2H-TaS2 (space group P63/mmc) was studied in r²SCAN+D3(BJ), where its volume equals 19.2 Å³/atom. Experiment gives TaS2 (P63/mmc) a volume of 19.18 Å³/atom (diffraction).
Ta2O5 (space group Cmmm) was studied in MACE-MPA-0 (machine-learned potential), where its volume equals 14.2 Å³/atom. Experimentally, Ta2O5 (Pmmm) has a volume of 12.73 Å³/atom (diffraction).
Within RPBE, a trigonal InGaNAs(11-20) slab (space group P3m1) (7.2 Å thick) (remark: doubtful: it includes the strain energy of another functional's geometry) is found to have a surface energy of -0.32 J/m2.
A neutral vacancy on the S sublattice (site 1 of 3) in trigonal Cd5ZnS3Se3 (space group P3m1) (relative to the pure elements, supercell of 48 atoms) was studied in r²SCAN+D4, where its formation energy equals 3.12 eV.
Ge replacing As in CuAu-ordered Ga2PAs (1 of 8 replaced) was studied in GGA-PBEsol, where its calculated widest gap near the Fermi level equals 0.896 eV and its calculated gap between filled and empty levels equals 0.000 eV. Measurements on undoped GaP0.5As0.5 (alloy, F-43m) find a band gap of 2.05 eV.
Within LDA, the (001) surface of GaHg (space group P213) (8.6 Å film) (remark: doubtful: it includes the strain energy of another functional's geometry) is found to have a surface energy of 0.32 J/m2.
Within r²SCAN, As replacing S in tetragonal SiS2 (space group I-42d) (doped with 25% arsenic) is found to have a net spin moment of the cell of 1 μB and a largest spin moment on one atom of 0.308 μB.
N replacing O in trigonal ThHf2O6 (space group P-31m) (doped with 5.56% nitrogen) was studied in HSE, where its calculated widest gap near the Fermi level equals 2.786 eV, its calculated gap between filled and empty levels equals 2.718 eV, its net spin moment of the cell equals 1 μB and its largest spin moment on one atom equals 0.663 μB.
Within PBE+D3(BJ), a neutral Ti interstitial in HfTiS2Se2 (space group P-3m1) (24-atom cell) is found to have a largest shift of a host atom of 0.101 Å.
Within GFN1-xTB (tight binding), B8P3N5 (space group Cm) is found to have a Vickers hardness (empirical estimate) of 31.89 GPa, a longitudinal speed of sound in a polycrystal of 13.00 km/s, a transverse speed of sound in a polycrystal of 8.131 km/s and an elastic Debye temperature of 1328 K.
Within GGA-PBE, a slab cut parallel to the (11-20) plane of Ca2N (approx. thickness 9 Å, Ba instead of the outermost Ca) is found to have a work function of 2.04 eV.
Within PW91, the (001) surface of Ni3Sn2Sb2 (space group C2/m) (10.2 Å film) is found to have a surface energy of 0.79 J/m2.
Within GGA-PBEsol, S replacing Br in orthorhombic Cs3Rb3Cl3IBr2 (space group Cmm2) (1 of 6 replaced) (remark: doubtful) is found to have a largest spin moment on one atom of 0.725 μB.
Within GGA-PBE, a monoclinic MgZnO2(010) slab (space group Cm) (5.0 Å thick) is found to have an ionization potential of 5.63 eV.
a tetragonal GaPO4(100) slab (space group I-4) (7.4 Å thick) was studied in GGA-PBE, where its electron affinity equals 5.32 eV.
Within r²SCAN, GeSi3 (space group Pmma) is found to have a volume of 20.7 Å³/atom.
an orthorhombic InGa2As3(100) slab (space group Imm2) (6.1 Å thick) was studied in PBE+D3(BJ), where its ionization potential equals 4.90 eV.
a trigonal NiZnSn2(10-10) slab (space group P-3m1) (3.6 Å thick) was studied in LDA, where its work function equals 4.48 eV.
Within HSE06@PBE, the (11-20) surface of GaAlN2 (space group P3m1) (4.7 Å film) is found to have a calculated smallest direct gap of 2.883 eV.
A neutral Te-on-Se antisite (site 2 of 2) in Cd3SeTe2 (space group Pm) (24-atom cell, from the pure elements) was studied in GGA-PBEsol, where its formation energy equals 0.37 eV.
In replacing Pb (next to 4 S and 2 Te) in monoclinic Pb6S3SeTe2 (space group P2/m) (1 of 12 replaced) was studied in r²SCAN (remark: doubtful: it includes the strain energy of another functional's geometry), where its substitution energy equals 0.64 eV.
N replacing C (site 1 of 3) in rhombohedral Ta4C3 (space group R3m) (1 of 12 replaced) was studied in GGA-PBE, where its density of states within about 0.4 eV of the Fermi level equals 0.302 states/eV per atom.
Within GGA-PBEsol, quartz (SiO2) (space group P3221) is found to have a volume of 12.9 Å³/atom. When it is measured, the volume is 12.58 Å³/atom (diffraction).
Within HSE06@PBE, tetragonal Hf2GeSiO8 (space group I-4) is found to have a calculated band gap of 6.37 eV.
orthorhombic TaNb2V3N6 (space group Amm2) was studied in r²SCAN+rVV10, where its density of states within about 0.4 eV of the Fermi level equals 0.257 states/eV per atom.
The (010) surface of monoclinic ZrO2 (space group P21/c) (10.4 Å film) was studied in GGA-PBE, where its electron affinity equals 1.56 eV. As measured, ZrO2 (phase not stated) has an electron affinity of 2.07 eV.
ScGa3O6 (space group R-3) was studied in HSEsol, where its calculated band gap equals 5.15 eV.
Within PBE+D3(BJ), a sheet of PtPBr (space group P3m1) (3 layers) (remark: doubtful) is found to have an electron affinity of 4.51 eV.
Bi replacing Hg in tetragonal HgBa2CuO4 (space group P4/mmm) (1 of 4 replaced) was studied in PBEsol+U, where its density of states within about 0.4 eV of the Fermi level equals 0.162 states/eV per atom.
an alpha-LiAlO2(11-20) slab (12.7 Å thick) was studied in PW91 (remark: doubtful: it includes the strain energy of another functional's geometry), where its surface energy equals 1.99 J/m2.
Within revPBE, neutral Ti on the Bi site (site 2 of 2) in rhombohedral MgBi2TiO6 (space group R3) (supercell size: 30 atoms) is found to have a calculated widest gap near the Fermi level of 2.092 eV and a calculated gap between filled and empty levels of 0.216 eV.
an orthorhombic TiTaSi2(100) slab (space group Immm) (8.9 Å thick) was studied in PW91 (remark: doubtful), where its density of states within about 0.2 eV of the Fermi level equals 0.721 states/eV per atom.